First-principles data

| Crystal | Space group | Case | Functional | Remark | Result | expt. |
|---|---|---|---|---|---|---|
| γ-Ge$_{3}$N$_{4}$ | - | - | DFT (PBE) | - | density 6.337 g/cm³; mean distance to the nearest neighbour 1.945 Å; lattice constant a 8.312 Å; shortest distance from Ge to another atom 1.918 Å | density 6.57 g/cm³ (γ, spinel), a = 8.213 Å (powder, X-ray diffraction) |
| Br$_{4}$CdPb | - | 2D form, in-plane strain: +0.5%, biaxial | DFT (PBE) | - | electron affinity 3.9 eV | - |
| O$_{3}$SrTi | Imma | -1.6% isotropic strain within the (001) plane | r²SCAN+rVV10 | doubtful | hole mass (harmonic mean over directions) 1.475 m_e | - |
| KLiO$_{6}$Ta$_{2}$ | R3 | ε_[0001] = +3%, uniaxial | HSE06@PBE | - | calculated band gap 4.6 eV | - |
| Ge$_{2}$Na$_{2}$Se$_{5}$ | Cmcm | - | r2SCAN meta-GGA | - | calculated band gap 2.0 eV | - |
| NaMgP | P63mc | +2.25% biaxial strain in the (0001) plane, other dimensions held | DFT-LDA | doubtful | static dielectric constant 12 | - |
| AsLaTe$_{3}$ | P2$_{1}$/m | - | PET-MAD-S 1.6 (machine-learned potential) | without LO-TO splitting | highest zone-center phonon 202 cm⁻¹ | - |
| BiCs$_{2}$F$_{6}$Hg | Fm-3m | under 1 GPa pressure | DFT (PBE) | - | density of states at the Fermi level 0.344 states/eV per atom | - |
| O$_{6}$RuSnSr$_{2}$ | P4/mmm | - | DFT (PBE) | doubtful | density of states within about 0.2 eV of the Fermi level 0.366 states/eV per atom; spin polarisation near the Fermi level -1.92 %; largest spin moment on one atom 1.049 μB | - |
| Cr3Te4 | C2/m | -3% biaxial strain in the (010) plane | PET-OMat-S (machine-learned potential) | - | volume 24 Å³ per atom | - |
| R8 Ge | - | +0.8% isotropic strain within the (0001) plane | GFN1-xTB (tight binding) | - | volume 23 Å³ per atom | unstrained Ge (Fd-3m): volume 22.63 Å³/atom (diffraction) |
| NaMgBO3 | C2/c | - | DFT (PBEsol) | - | calculated smallest direct gap 3.678 eV | - |
| AlH$_{6}$La | R-3m | +1% isotropic strain within the (0001) plane | DFT (PBE) | - | calculated smallest direct gap 3.069 eV | - |
| Mo4S5Se3 | P3m1 | -1% biaxial strain in the (0001) plane | r²SCAN+D3(BJ) | doubtful | mean electronic relative permittivity 12.28; long-wavelength refractive index (mean over directions) 3.504 | - |
| Al$_{2}$Cu | P-3m1 | +2% isotropic strain within the (0001) plane | r2SCAN meta-GGA | - | volume 15 Å³ per atom | unstrained Al2Cu (I4/mcm): volume 14.96 Å³/atom (diffraction) |
| Ge$_{5}$Si$_{9}$ | R3m | - | Tersoff (force field) | - | shear modulus (Hill average) 54.71 GPa; Young's modulus (Hill average) 136.3 GPa; elastic constant C11 171.9 GPa; elastic constant C12 53.62 GPa; elastic constant C13 43.36 GPa; elastic constant C33 180.1 GPa | - |
| GeSc$_{2}$Se$_{2}$Te$_{2}$ | Imm2 | - | DFT (PBEsol) | - | density 5.388 g/cm³; mean distance to the nearest neighbour 2.692 Å; lattice constant a 5.561 Å; lattice constant b 5.715 Å; lattice constant c 11.17 Å; mean distance from the Sc site to its 6 nearest neighbours 2.802 Å | - |
| GeSi4C5 | I-4 | - | PBE0@PBE | - | calculated band gap 3.0 eV | - |
| Sc$_{2}$Se$_{3}$ | Pnma | +1% isotropic strain within the (100) plane | r2SCAN meta-GGA | - | electron effective mass 0.62 electron masses | - |
| PtSSe | P-3m1 | ordered P-3m1 structure with 12% unlike-atom pairs | rev-vdW-DF2 | doubtful: it includes the strain energy of another functional's geometry | energy relative to the P-3m1 order with 25% unlike pairs -4.827 meV/atom | - |
| Ga4Sb3Bi | P-43m | +2.4% biaxial strain in the (001) plane | PET-OMAD-S (machine-learned potential) | - | volume 30 Å³ per atom | - |
| In2AlP2As | P3m1 | - | GFN1-xTB (tight binding) | without LO-TO splitting | highest zone-center phonon 365 cm⁻¹ | - |
| Hf2ZrMoN4 | P3m1 | - | PET-OMat-S (machine-learned potential) | - | formation energy -1.2 eV per atom | - |
| Ge$_{2}$TiV | Pmmm | under 4.5 GPa pressure | LDA (VWN) | - | density of states within about 0.2 eV of the Fermi level 0.715 states/eV per atom | - |
| LaAg2 | P6/mmm | on the lattice of LaZn2 | r2SCAN meta-GGA | - | lowest optical phonon at the zone centre (negative if imaginary) 69.49 cm⁻¹ | - |
| GaSb | Immm | - | DFT (PBE) | - | volume 24 Å³ per atom | - |
| Cl$_{6}$Rb$_{2}$W | Fm-3m | - | DFT (PBE) | - | lowest optical phonon at the zone centre (negative if imaginary) 39.83 cm⁻¹ | - |
| ZnZr$_{3}$ | Pmm2 | - | DFT (PBEsol) | - | density of states within about 0.2 eV of the Fermi level 1.031 states/eV per atom | - |
| C$_{3}$Hf$_{2}$N$_{3}$Ti$_{4}$ | Cm | - | MACE-MPA-0 (machine-learned potential) | - | formation energy -1.4 eV per atom | - |
| As$_{2}$CaMg$_{2}$ | P-3m1 | ε$_{biax}$ = +1.6% in the (0001) plane, all other strains zero | GW (G0W0 from PBE) | - | calculated smallest direct gap 2.083 eV | - |
| AsCoHf | Pnma | - | DFT (PBE) | - | magnetic moment 0.0 μB per atom | - |
| C$_{8}$Rb | P6/mmm | - | SevenNet-l3i5 (machine-learned potential) | - | volume 14 Å³ per atom | - |